- SnI4 (tin(IV) iodide) [P-43m]: GW (G0W0 from PBE) calculated minimum direct band gap 2.532 eV; vs measured: SnI4 (Pa-3): optical gap = 2.6 eV (film, UV-vis absorption)
- ZnCdTe2 [R3m], under +1.2% shear between [1-100] and [0001]: DFT (PBE) calculated minimum direct band gap 0.576 eV
- Hf2ScKO6 [Pmm2]: DFT (PBEsol) calculated minimum direct band gap 3.450 eV
- Mg4CdO5 [I-4m2]: BLYP calculated minimum direct band gap 2.006 eV
- zinc-blende InP [F-43m]: HSE06@PBE calculated minimum direct band gap 1.482 eV; vs measured: band gap = 1.3 eV (p-type)
- In6Se5S [Cm]: HSE06@PBE calculated minimum direct band gap 0.934 eV
- GeSiO4 [C2221]: HSE06@PBE calculated minimum direct band gap 5.944 eV
- Cd5Se2Te3 [I-4m2]: HSEsol calculated minimum direct band gap 1.276 eV
- SnTiPb2O6 [P4/mmm], cell parameters taken from Ca2TiSnO6: HSE06 hybrid DFT calculated minimum direct band gap 3.048 eV
- KAlHf2S5O [Amm2], on the lattice of RbAlHf2S5O: RPBE calculated minimum direct band gap 1.390 eV
- Ga4ZnCdO8 [F-43m]: DFT (PBEsol) calculated minimum direct band gap 2.017 eV
- 4H-silicon carbide: HSE06 hybrid DFT calculated minimum direct band gap 4.375 eV; vs measured: SiC (cubic, F-43m): smallest direct gap = 6.0 eV (300 K)
- Sn2HfS5Se, isolated sheet: HSE06@PBE calculated minimum direct band gap 2.076 eV
- SnZr2Sr3O9 [P4/mmm], cell parameters taken from Sr3Ti2SnO9: HSE06 hybrid DFT calculated minimum direct band gap 5.500 eV
- Al2NP [R3m], uniaxial strain ε = -0.5% along [1-100]: HSE06 hybrid DFT calculated minimum direct band gap 0.257 eV
- cubic perovskite barium titanate, uniaxial strain ε = +2% along [111]: r²SCANh calculated minimum direct band gap 2.862 eV; vs measured: unstrained BaTiO3 (Pm-3m): band gap = 3.41 eV (thermal gap from high-temperature equilibrium conductivity (above 600 C), conductivity minimum vs PO2)
- ZrHfGe2O8 [P2]: HSE06@PBE calculated minimum direct band gap 4.874 eV
- BiCl3 [Pm-3m]: PBE+D3 calculated minimum direct band gap 1.086 eV
- SiGe [I-4m2], -1.6% biaxial strain in the (001) plane: DFT (PBEsol) calculated minimum direct band gap 0.536 eV
- α-silicon nitride, (10-10) in-plane biaxial strain of -0.5%: HSE06@PBE calculated minimum direct band gap 6.142 eV; vs measured: unstrained Si3N4 (P31c): optical gap = 5.6 eV (powder, diffuse reflectance edge)
- double perovskite TiLa2MgO6, P = 12 GPa: DFT (PBEsol) calculated minimum direct band gap 3.261 eV
- Ta3NaO8 [Pmmn], uniaxial strain ε = +1.2% along [010]: HSE06@PBE calculated minimum direct band gap 5.080 eV
- Mo2SSe2Te [P3m1], at 4 GPa: PBE0 calculated minimum direct band gap 2.122 eV
- YNbO4 (yttrium niobate) [I-4m2], (100) in-plane biaxial strain of +2.4%: LAK calculated minimum direct band gap 2.852 eV; vs measured: unstrained YNbO4 (monoclinic fergusonite, C2/c): band gap = 4.56 eV (powder, 300 K, diffuse reflectance)